First-principles data

ZnCdSi2P3As (P1, No. 1) / HSE06 / calculated direct gap Eg,dir: 2.026 eV
GaAl2N3 (P-3m1, No. 164), under uniaxial strain of +2% in the [11-20] direction, other dimensions fixed / r2SCAN / calculated direct gap Eg,dir: 4.579 eV [experimental value: GaAl2N3 (alloy, P63mc): band gap = 4.87 eV (film, optical transmittance and reflectance)]
In4AlP3As2 (R3m, No. 160) / DD-r2SCANH / calculated direct gap Eg,dir: 1.304 eV
magnesium gallium selenide (MgGa2Se4) (P-42m, No. 111) / r2SCAN / calculated direct gap Eg,dir: 1.767 eV [experimental value: MgGa2Se4 (defect chalcopyrite-like, tetragonal, I-4): band gap = 2.96 eV (powder, 300 K, UV-Vis-NIR diffuse reflectance)]
ZnMg3S3Se (R3m), +1.5% biaxial strain in the (11-20) plane / HSE06 / calculated direct gap Eg,dir: 3.128 eV
BeCd4Se5 (I-4, No. 82), in the BeHg4Se5 lattice / MS2 / calculated direct gap Eg,dir: 1.337 eV
cubic perovskite CsYbCl3 (Pm-3m) / HSE06 / calculated direct gap Eg,dir: 3.003 eV
GeSb2Se4 (R-3m, No. 166) / PBE0 / calculated direct gap Eg,dir: 0.976 eV
Mg2Sc2S2Se3 (P-3m1, No. 164) / DD-RSH-CAM / calculated direct gap Eg,dir: 3.276 eV
AgTlGeSe4 (I-4, No. 82) / PBEsol0 / calculated direct gap Eg,dir: 1.669 eV
magnesium cyanamide (MgCN2) (R-3m, No. 166), under biaxial strain of +2% in the (0001) plane, other dimensions fixed / GLLB-SC / calculated direct gap Eg,dir: 7.120 eV
rhombohedral barium titanate, -0.8% (11-20) biaxial strain / LDA / calculated direct gap Eg,dir: 2.190 eV [experimental value: unstrained BaTiO3 (tetragonal, P4mm): smallest direct gap = 3.05 eV (single crystal, 298 K, from k^2 extrapolation, optical absorption edge)]